Computed values

In experiments on Zr2Ga (I4/mcm), a = 6.712, c = 5.443 Å (CuAl2 type).
Q: What does revTPSS give for Zr2Ga (I4/mcm)?
A: The cell parameter a is 6.657 Å and the unit-cell parameter c is 5.394 Å.

When Ba2O4Si (Pnma) is measured, a = 7.513, b = 5.772, c = 10.225 Å (diffraction, on the paper's own axes).
Q: What does HSE give for β-K2SO4-type Ba2O4Si?
A: The cell parameter a is 7.497 Å, the unit-cell parameter b is 5.810 Å and the unit-cell parameter c is 10.294 Å.

As measured, CrSi (P213) has a = 4.629 Å (B20 (FeSi type), X-ray diffraction).
Task: estimate the revPBE result for CrSi (P213).
Answer: cell parameter a 4.617 Å

Experiment gives Ba4Ge3S9Cl2 (P63) a = 9.82, c = 12.054 Å (hexagonal).
Task: estimate the HSE result for Ba4Ge3S9Cl2 (P63).
Answer: cell parameter a 9.901 Å and unit-cell parameter c 12.196 Å

Measurements on HfPd3 (P63/mmc) find a = 5.606, c = 9.211 Å (TiNi3 type).
Task: estimate the RPBE result for D024 HfPd3 (P63/mmc).
Answer: cell parameter a 5.713 Å and unit-cell parameter c 9.377 Å

Task: estimate the r2SCAN+D4 result for BiO8Se2V (P21/c, No. 14).
Answer: cell parameter a 6.779 Å, unit-cell parameter b 7.108 Å, unit-cell parameter c 27.147 Å and lattice angle β 90.41 °

Experimentally, IrLu (Pm-3m) has a = 3.33 Å (CsCl type).
Task: estimate the vdW-DF3-opt2 result for B2 IrLu.
Answer: cell parameter a 3.332 Å

Experiment gives Bi2O3 (P21/c) a = 5.849, b = 8.164, c = 7.504 Å (alpha, monoclinic, 300 K, synchrotron powder XRD, on the paper's own axes).
Task: estimate the GGA-PBEsol result for alpha-Bi2O3 (P21/c).
Answer: cell parameter a 5.853 Å, unit-cell parameter b 8.098 Å, unit-cell parameter c 7.424 Å and lattice angle β 112.39 °

As measured, Ge3Ta5 (I4/mcm) has a = 6.599, c = 12.01 Å (α).
Task: estimate the LAK result for Ge3Ta5 (I4/mcm, No. 140).
Answer: cell parameter a 6.688 Å and unit-cell parameter c 12.155 Å

As measured, CoSe2 (Pa-3) has a = 5.859 Å (diffraction).
Task: estimate the rev-vdW-DF2 result for pyrite-type CoSe2.
Answer: cell parameter a 5.804 Å

Measurements on Fe3P (I-4) find a = 9.108 Å (tetragonal).
Task: estimate the revTPSS result for schreibersite (Fe3P).
Answer: cell parameter a 8.935 Å and unit-cell parameter c 4.311 Å

As measured, Ba2O6WZn (Fm-3m) has a = 8.118 Å (diffraction).
Task: estimate the PBE+U result for double perovskite Ba2O6WZn.
Answer: cell parameter a 8.203 Å